With HSE06, we obtain for a (100)-oriented surface of Nb3MoCN2 (space group Immm) (slab thickness = 6.5 Å) a computed energy band gap of 0.00 eV.
With PBEsol, we obtain for Sr4PbS5 (space group I4/m) an E_form of -1.87 eV/atom.
Calculations on RuAg6IrPd (space group Imm2) with SevenNet-l3i5 (machine-learned potential) yield a mean atomic volume of 17.2 Å3/atom.
Calculations on the (010) surface of Cu2ZnSiSSe3 (space group Cm) (3.8 Å film) with PBEsol yield a computed energy band gap of 1.80 eV.
With HSE06, we obtain for the (100) surface of LaPt2B2C (space group I4/mmm) (3.8 Å film) a density of states N(E) averaged over approximately EF ± 0.2 eV of 0.268 states/eV per atom.
Calculations on a neutral Ge vacancy in GeSi7 (space group P-4m2) (64-atom cell) with HSE06 (remark: doubtful) yield a net spin magnetisation per cell of 0.000 μ_B.
Calculations on a neutral vacancy on the Sc sublattice (V_Sc) in scandium tantalate (space group P2/m) (simulation box of 24 atoms) with r²SCAN+D3(BJ) yield a net spin magnetisation per cell of 3 μ_B and a largest local spin magnetic moment μ_spin of 0.398 μ_B.
With SevenNet-l3i5 (machine-learned potential), we obtain for the (110) surface of CdGaNO (space group Pca21) (8.9 Å film) a surface energy γ of 1.24 J/m².
With r2SCAN, we obtain for Ba2VSeS3 (space group P21) a computed energy band gap of 0.00 eV.
Calculations on Cd substituting for In in InAl2NP2 (space group Imm2) (1 in 5) with r2SCAN yield a computed largest energy gap near the Fermi level of 1.295 eV and a computed electronic gap between occupied and empty levels of 0.000 eV.
Calculations on a neutral vacancy on the S sublattice (V_S) in Pt3TeSSe4 (space group P3m1) (simulation box of 36 atoms) with r2SCAN yield a density of states N(E) averaged over approximately EF ± 0.4 eV of 0.244 states/eV per atom.
Calculations on a (010)-oriented surface of Al2Si2O7 (space group C2/m) (slab thickness = 12.2 Å) with HSE06 yield a computed lowest direct bandgap of 6.594 eV.
Calculations on HfSnGe2O8 (space group Cmmm) with vdW-DF3-opt2 yield a computed energy band gap of 1.86 eV.
Calculations on Pd substituting for Al in WAlO4 (space group C2/m) (1 in 8) with r2SCAN yield an a-axis lattice constant of 9.146 Å, a length of lattice vector b of 5.766 Å, a c-axis length of 4.578 Å, an average distance from the dopant site to its 6 nearest neighbors of 2.057 Å and a relative change in mean atomic volume of 1.577 %.
With MACE-MPA-0 (machine-learned potential), we obtain for Au4Ag5 (space group I4/mmm) a mean atomic volume of 18.0 Å3/atom.
With HISS, we obtain for a neutral Si-on-Fe antisite in Fe2Co5Si (space group Pbam) (32-atom cell) a density of states N(E) averaged over approximately EF ± 0.4 eV of 0.245 states/eV per atom, a spin polarization near EF of -11.04 %, a net spin magnetisation per cell of 54.43 μ_B and a largest local spin magnetic moment μ_spin of 3.370 μ_B.
Calculations on a (001) film of Ca2In2Bi3 (~10 Å thick ({0001} of the parent hexagonal lattice)) with mBEEF yield a computed energy band gap of 0.00 eV.
With PBEsol, we obtain for WVO4 (space group P-421m) (remark: without LO-TO splitting) an ω_max(Γ) of 767 1/cm.
Calculations on a (100)-oriented surface of MgPt2In (space group I4/mmm) (slab thickness = 10.4 Å) with HSE06 yield a workfunction of 4.09 eV.
Calculations on a (11-20) film of BaPdP (about 8 Å thick (on the ordered crystal's own axes)) with BEEF-vdW yield a workfunction of 3.40 eV.
Calculations on a neutral vacancy on the Fr sublattice (V_Fr) in Fr2MgS2 (space group Ibam) (simulation box of 30 atoms) with r²SCAN0 (remark: doubtful: the run may have ended in a false, metastable or unconverged electronic or spin state) yield a net spin magnetisation per cell of 0.500 μ_B and a largest local spin magnetic moment μ_spin of 0.140 μ_B.
Calculations on D1a MoNi4 with HISS+SOC yield a computed energy band gap of 0.00 eV. Experimentally, it has a band gap of 0 eV (metallic, no gap).
Calculations on a substitutional Al impurity at the In site (Al_In) (4-fold site) in SrPt2In2 (space group P-1) (1 in every 12 substituted) with PBEsol yield a density of states N(E) averaged over approximately EF ± 0.4 eV of 0.477 states/eV per atom.
Calculations on a neutral La-on-Mg antisite defect (La_Mg) in BaMg2LaCo (space group P4/mmm) (30-atom supercell, referenced to the pure elements) with PBEsol yield a formation enthalpy of 0.41 eV.
Calculations on Ti9Sc2Al25 (space group C2) (distant dopant pair) with BEEF-vdW yield a density of states N(E) averaged over approximately EF ± 0.4 eV of 0.580 states/eV per atom.
Calculations on a (010)-oriented surface of Ru2Co3Ni2 (space group Cm) (slab thickness = 3.6 Å) with PBEsol yield an average nearest-neighbor distance of 2.358 Å, a separation of the film's two opposite outermost atomic planes of 1.685 Å and a minimum nearest-neighbour distance of 2.309 Å.
Calculations on a (11-20)-oriented surface of CuHfNS (space group R-3m) (slab thickness = 5.4 Å) with r2SCAN yield an electron affinity χ of 4.30 eV.
Calculations on a (010)-oriented surface of BaSrCrO4 (space group P21/m) (slab thickness = 8.7 Å) with HISS yield a largest local spin magnetic moment μ_spin of 1.637 μ_B.
With PET-OMAD-S (machine-learned potential), we obtain for a substitutional P impurity at the S site (P_S) (site 1 of 3) in Ge2Sb4S3Te5 (space group Cm) (1 in every 9 substituted) (remark: doubtful: it includes the strain energy of another functional's geometry) an energy of substitution of 0.69 eV.
Calculations on a neutral vacancy on the Au sublattice (V_Au) (site 5 of 7) in Au12CuIn3 (space group Amm2) (32-atom supercell, referenced to the pure elements) with r2SCAN yield a formation enthalpy of 0.13 eV.
With r2SCAN, we obtain for a neutral Al-on-Y antisite in Y2Ni4AlSi3 (space group P-4m2) (30-atom cell, from the pure elements) a formation enthalpy of 3.41 eV.
Calculations on PtSe (space group Fm-3m) with r2SCAN yield a mean atomic volume of 18.1 Å3/atom.